Computed values

We ran PBEsol on MnCoFe4O8 in F-43m and found that its largest spin moment on one atom is 3.975 μB.
When Ge substituting for P in In3PAs2 in Pmm2 (1 in 4) is calculated with PBEsol, the substitution energy is 1.2 eV.
When a (11-20) slab of CdHgS2 (thickness of about 8 Å, with substitution of the outermost S by Se) is calculated with HSE06, the computed smallest direct gap is 2.225 eV.
When a neutral Se vacancy (VSe) (next to 3 Nb) in NbWSe4 in P-6m2 (pure-element reservoirs, 24-atom supercell) is calculated with rVV10, the defect formation energy is 2.2 eV.
When In5P4As in Imm2 is calculated with PBE+D3(BJ), the computed smallest direct gap is 0.188 eV.
Measurements on bulk Ta2O5 (Amm2) find a band gap of 4.0 eV (powder, diffuse reflectance). We ran PBE0@PBE on the (010) surface of Ta2O5 in Pmmn (6.5 Å film) and found that its computed smallest direct gap is 5.460 eV.
We ran PBEsol+D3(BJ) on KCuS2 in Cmcm (remark: doubtful: it includes the strain energy of another functional's geometry) and found that its energy of formation is -0.6 eV per atom.
We ran PET-OMat-S+D3(BJ) (machine-learned potential) on HfZrS3Se in Cm and found that its energy of formation is -1.6 eV per atom.